According to r2SCAN meta-GGA, NaAcTi2O6 in Amm2 (remark: without LO-TO splitting) has a highest optical phonon frequency at Γ of 790 cm⁻¹. According to r2SCAN meta-GGA, Lu2 S2 Te1 in Immm (remark: without LO-TO splitting) has a highest optical phonon frequency at Γ of 323 cm⁻¹. According to r2SCAN+rVV10, orthorhombic Bi$_2$Se$_3$ in Pnma (remark: without LO-TO splitting) has a highest optical phonon frequency at Γ of 193 cm⁻¹. In the lab, Bi2Se3 (Pnma) shows a highest zone-centre phonon of 170 cm⁻¹ (orthorhombic Pnma (guanajuatite), 10 K, Raman spectroscopy). According to HSE06 hybrid DFT, F1 H15 Mg8 in Cm (remark: without LO-TO splitting) has a highest optical phonon frequency at Γ of 1462 cm⁻¹. At the r2SCAN meta-GGA level, As1 B1 O4 in P2/c (remark: without LO-TO splitting) shows a highest optical phonon frequency at Γ of 1128 cm⁻¹. At the r2SCAN+rVV10 level, Br5 Cl3 Ta1 Tl1 in P1 (remark: without LO-TO splitting) shows a highest optical phonon frequency at Γ of 361 cm⁻¹. According to r2SCAN meta-GGA, ordered BaZr$_{0.5}$Ti$_{0.5}$O$_3$ in Fm$\bar{3}$m (remark: without LO-TO splitting) has a highest optical phonon frequency at Γ of 779 cm⁻¹. According to r2SCAN meta-GGA, C1 O3 Sr1 in P6$_3$mc (remark: without LO-TO splitting) has a highest optical phonon frequency at Γ of 1473 cm⁻¹. In the lab, C1 O3 Sr1 (Pnma) shows a highest zone-centre phonon of 1546 cm⁻¹ (298 K, Raman spectroscopy). At the r2SCAN+rVV10 level, KSr2NF2 in P-3m1 (remark: without LO-TO splitting) shows a highest optical phonon frequency at Γ of 465 cm⁻¹. At the r2SCAN+rVV10 level, Cu3 K3 P2 in Cmcm (remark: without LO-TO splitting) shows a highest optical phonon frequency at Γ of 381 cm⁻¹. At the r2SCAN+rVV10 level, ThOs(CN)6 in P312 (remark: without LO-TO splitting) shows a highest optical phonon frequency at Γ of 2184 cm⁻¹. According to r2SCAN+rVV10, ordered Na$_{0.5}$Li$_{0.5}$I in Pmc2$_1$ (remark: without LO-TO splitting) has a highest optical phonon frequency at Γ of 302 cm⁻¹. According to r2SCAN meta-GGA, NaMgF3 in Pnma (remark: without LO-TO splitting) has a highest optical phonon frequency at Γ of 500 cm⁻¹. At the r2SCAN meta-GGA level, B2 Cs1 O6 Ta1 in Pmn2$_1$ (remark: without LO-TO splitting) shows a highest optical phonon frequency at Γ of 1531 cm⁻¹. According to r2SCAN+D4, Ge1 I2 in R$\bar{3}$m (remark: without LO-TO splitting) has a highest optical phonon frequency at Γ of 175 cm⁻¹. At the DFT-LDA level, MoS2 in P63/mmc (remark: without LO-TO splitting) shows a highest optical phonon frequency at Γ of 475 cm⁻¹. Experiment gives it a highest zone-centre phonon of 470 cm⁻¹ (300 K, infrared reflectivity). At the r2SCAN meta-GGA level, F1 P1 Sr1 Zn1 in P4/nmm (remark: without LO-TO splitting) shows a highest optical phonon frequency at Γ of 338 cm⁻¹. At the r2SCAN meta-GGA level, Cs2AgClF8 in Immm (remark: without LO-TO splitting) shows a highest optical phonon frequency at Γ of 594 cm⁻¹. At the r2SCAN meta-GGA level, Li2 Na1 S4 Ta1 in I$\bar{4}$2m (remark: without LO-TO splitting) shows a highest optical phonon frequency at Γ of 438 cm⁻¹. According to r2SCAN meta-GGA, C4 N3 Na1 in R$\bar{3}$c (remark: without LO-TO splitting) has a highest optical phonon frequency at Γ of 2283 cm⁻¹. According to r2SCAN meta-GGA, Na2CO3 in C2/c (remark: without LO-TO splitting) has a highest optical phonon frequency at Γ of 1456 cm⁻¹. Measurements on Na2CO3 (C2/m) find a highest zone-centre phonon of 1425 cm⁻¹ (film, 80 K, infrared absorption). According to r2SCAN meta-GGA, Bi1 Cu2 Sb1 Se4 in Pmn2$_1$ (remark: without LO-TO splitting) has a highest optical phonon frequency at Γ of 213 cm⁻¹. At the r2SCAN meta-GGA level, ThGe2O6 in R32 (remark: without LO-TO splitting) shows a highest optical phonon frequency at Γ of 836 cm⁻¹. At the r2SCAN+rVV10 level, PbC4O4 in C2/m (remark: without LO-TO splitting) shows a highest optical phonon frequency at Γ of 1811 cm⁻¹.